Simulation summary

According to DFT-PBEsol, rhombohedral strontium molybdate (SrMoO$_4$) (space group No. 166) (on the lattice of SrUO4) (remark: doubtful) has an average electronic part of the relative permittivity of 13.71 and a directionally averaged long-wavelength refractive index of 3.702. When unstrained SrMoO4 (I41/a) is measured, the refractive index is 1.91 (at 589 nm).
According to DFT-HSE06, trigonal InAu$_2$ZnAl (space group No. 156) has a computed E$_g$ of 0.00 eV.
At the DFT-PBEsol level, monoclinic Cu$_2$Au$_2$SnPbO$_4$ (space group No. 5) shows an elastic Debye temperature θ$_D$ of 180.4 K.
At the DFT (LDA) level, orthorhombic Ga$_2$BP$_3$ (space group No. 36) (+0.75% uniaxial strain along [010]) shows a computed E$_g$ of 1.02 eV.
According to DFT-r2SCAN, NiAs-type aluminum arsenide (space group No. 194) (+2.4% biaxial strain in the (0001) plane) (remark: without LO-TO splitting) has a highest-frequency Γ mode without LO–TO splitting of 413 cm-1. Experimentally, unstrained AlAs (zinc blende, F-43m) has a highest zone-centre phonon of 363 cm⁻¹ (Raman).
At the DD-RSH-CAM level, ramsdellite titanium dioxide (+1.2% biaxial strain in the (100) plane) shows a computed minimum direct band gap of 5.345 eV. Experiment gives unstrained TiO2 (anatase, I41/amd) a smallest direct gap of 3.98 eV (experiment quoted from earlier work).
According to DFT (LDA), Hg2ZnSeTe2 (space group Imm2) (-3.6% uniaxial strain along [100]) has a volume per atom of 29.0 Å³/atom.
At the HSE12s level, cubic MgYCu$_4$ (space group No. 216) (on the lattice of MgYCo4) shows a computed E$_g$ of 0.00 eV.
According to PET-OMat-S (machine-learned potential), rhombohedral CdInSbTe (space group No. 160) has a volume per atom of 36.6 Å³/atom.
At the DFT (LDA) level, SrZn2AlSi (space group Imm2) (on the lattice of CaZn2AlSi) shows a DOS near E$_F$ (about ±0.2 eV) of 0.187 states/eV per atom.
At the DFT-PBEsol level, tetragonal GaB$_2$N$_2$P (space group No. 119) shows a single-crystal elastic constant C13 of 135.6 GPa, a single-crystal elastic constant C33 of 414.9 GPa, a single-crystal elastic constant C44 of 196.9 GPa, a Poisson's ratio (Voigt–Reuss–Hill average) of 0.194, an empirically estimated Vickers hardness of 24.85 GPa and a v$_L$ (polycrystal) of 9.974 km s⁻¹.
According to DFT-r2SCAN, orthorhombic ordered Mn$_2$Ga$_{0.5}$Al$_{0.5}$ (space group No. 65) (-2.4% biaxial strain in the (001) plane) has a d$_{max}$ from Ga to its first coordination shell of 2.779 Å and a lattice strain Δd/d$_0$ of the (001) planes of 1.558 %.